Calculated properties

DFT (r2SCAN) predicts that RuIr2 in I4/mmm (on the lattice of RuPt2) has a nearest-neighbor distance averaged over all atoms of 2.730 Å and an avg. NN distance at the Ir site (12 neighbors) of 2.756 Å.
PBEsol+DMFT predicts that CoNi₃ in I4/mmm has a largest long-lived d-shell local moment in the paramagnetic state of 1.311 μB, a largest instantaneous d-shell magnetic moment of 1.762 μB and a mass enhancement m*/m of 2.689.
WC gives Sc₃Sb₂Se in P-3m1 a ΔHf of -1.25 eV per atom.
OFR2 predicts that rock-salt hafnium nitride (+1.2% [111] uniaxial strain) has a mean density of states in a window of roughly ±0.2 eV centred on EF of 0.301 states/eV per atom, a mean Fermi speed of 10.83 10⁵ m/s, a strain energy of 1.506 meV per atom and a stress along the uniaxial loading direction (positive for tension) of 3.939 GPa.
DFT (r2SCAN) gives LaAlCO in P63mc a me* of 0.54 m_e.
DFT (PBEsol) gives CsTiO6I in P312 (-1% biaxial strain in the (0001) plane) (remark: without LO-TO splitting) a highest optical phonon frequency at Γ of 673 cm⁻¹.
DFT (PBEsol) predicts that γ-MoC in P-6m2 (-2% biaxial strain in the (0001) plane) has a mean atomic volume of 9.8 Å³/atom.
hybrid DFT (HSE06) gives CaRuO₄ in I4₁/a a mean atomic volume of 13.1 Å³/atom.
SCAN+rVV10 predicts that Pb₃Bi₂S₆ in R-3m has a hole effective mass (harmonic mean over directions) of 1.613 m_e.
DFT (r2SCAN) gives InHf₄N₄ in I4/m (remark: without LO-TO splitting) a highest optical phonon frequency at Γ of 534 cm⁻¹.
GFN1-xTB (tight binding) gives TiS2 in I4/m a calculated electronic band gap of 0.41 eV. Experiment gives TiS2 (P-3m1) a band gap of 0.3 eV (give or take 0.1, an indirect gap, at an unstated temperature, by angle-resolved photoemission, on a nearly stoichiometric sample).
vdW-DF3-opt1 predicts that Nb2VCN2 in Cm (remark: doubtful: it includes the strain energy of another functional's geometry) has a ΔHf of -1.01 eV per atom.